Calculated properties

Task: estimate the r²SCAN result for Zr2SnC MAX phase.
Answer: polycrystalline shear modulus G 86.7 GPa, polycrystalline Young's modulus E 215 GPa, isotropic Poisson's ratio 0.238, c11 241 GPa, c12 68.9 GPa and c13 91.6 GPa
Experiment gives Zr2SnC (P63/mmc) a Young's modulus of 178 GPa (211 MAX phase).

Task: estimate the G0W0 from r2SCAN result for K2AgVS4 (Fddd) (on the r2SCAN+rVV10 structure).
Answer: computed direct band gap 2.73 eV

Task: estimate the MACE-MPA-0 (a learned potential that was trained on PBE), at its own relaxed structure and not DFT's result for CaC2-type LuC2 (I4/mmm).
Answer: V/N 12.7 Å³/atom

Q: What does HSE06 give for wurtzite MgTe (P63mc) (on the r2SCAN+rVV10 structure)?
A: The computed direct band gap is 3.38 eV.
Experiment gives MgTe (P63mc) a band gap of 3.49 eV (β, wurtzite, direct).

Task: estimate the MS2 result for AlB2-type LuB2 (P6/mmm).
Answer: enthalpy of formation -0.70 eV per atom

Q: What does PBE0 give for 2H-SnS2 (P-3m1)?
A: The static εr is 10.9.
In the lab, it shows a static permittivity of 17.8 (in the basal plane).

Task: estimate the HISS result for CsLu7Se11 (Cmce) (on the r2SCAN+rVV10 structure).
Answer: computed energy gap 2.61 eV

Q: What does BEEF-vdW give for Ba6Al4(B6O13)(B6O14)(BO3)2 (P-1)?
A: The unit-cell parameter a is 7.119 Å, the unit-cell parameter b is 14.113 Å, the c lattice constant is 14.927 Å, the unit cell angle ∠(b, c) is 86.88 °, the β angle is 88.83 ° and the interaxial angle gamma is 83.81 °.

Q: What does revPBE+D3 give for NaSc(SeO3)2 (Pnma)?
A: The unit-cell parameter a is 12.640 Å, the unit-cell parameter b is 5.537 Å and the c lattice constant is 8.186 Å.
When it is measured, a = 12.807, b = 5.465, c = 8.141 Å (298 K, diffraction, on the paper's own axes).

Q: What does r2SCAN+D4 give for monoclinic CdSiO3?
A: The unit-cell parameter a is 6.953 Å, the unit-cell parameter b is 7.265 Å, the c lattice constant is 15.028 Å and the β angle is 94.71 °.
Measurements on it find a = 6.946, b = 7.256, c = 15.07 Å (on the paper's own axes).

Task: estimate the RPBE result for Y5Sn3 (P63/mcm).
Answer: magnetic moment per atom 0.00 μ_B/atom

Task: estimate the PBE0 result for monoclinic WO2 (P21/c).
Answer: V/N 11.0 Å³/atom
As measured, WO2 (P21/c) has a volume of 11.09 Å³/atom (diffraction).